Computed values

When LuAsO4 (I41/amd) is measured, the volume is 12.53 Å³/atom (diffraction). tetragonal LuAsO₄ in P4/nbm was studied in MACE-MPA-0 (machine-learned potential), where its average volume per atom equals 11.4 Å³/atom.
Within PET-OMAD-S (machine-learned potential), monoclinic Ca₂V₂O₇ in C2/m is found to have an average volume per atom of 14.6 Å³/atom.
SrRu3Ga2 in P6/mmm was studied in HSE06 (remark: doubtful), where its average volume per atom equals 17.9 Å³/atom.
tetragonal ordered ZrCuSiAs₀.₅P₀.₅ in P4mm was studied in PET-OMat-S (machine-learned potential), where its average volume per atom equals 15.8 Å³/atom.